First-principles data

Task: estimate the r2SCAN result for rhombohedral GaCo₂MnTi₂ in R3̄m, no. 166.
Answer: computed band gap 0.0 eV

Task: estimate the r2SCAN result for monoclinic Zr₃Ca₂O₈ in C2/m, no. 12.
Answer: energy of formation -3.6 eV per atom

Q: What does r2SCAN give for orthorhombic Cr₂Mn₂CoO₈ in Imm2, no. 44?
A: The energy of formation is -2.0 eV per atom.

Task: estimate the HSE06 result for B-β SnCsI₃.
Answer: computed band gap 0.7 eV

Task: estimate the r2SCAN+U fit to orders, mean field result for RbFe2F7 in Pmc21 (transition: Néel).
Answer: mean-field Néel temperature by the fit to orders 440 K

Q: What does r2SCAN give for orthorhombic Cu₂CaO₃ in Pmmn, no. 59?
A: The largest atomic moment is 0.51 μB, the magnetisation is 0.00 T and the lead of parallel spins over the best other order is -103 meV per magnetic atom.
Experiment gives Cu2CaO3 (Pmmn) an ordered moment of 0.2 μB (orthorhombic pseudo-ladder, single crystal, for Cu, neutron diffraction).

Task: estimate the HSE06 with spin-orbit coupling result for demicheleite-(Cl) (BiSCl).
Answer: computed band gap 1.9 eV
As measured, it has a band gap of 1.89 eV (experimental value quoted from Springer Materials).

Task: estimate the r2SCAN+U result for orthorhombic FeCs₃O₄ in Pnma, no. 62.
Answer: density 4.76 g/cm³ and energy above competing phases 7 meV/atom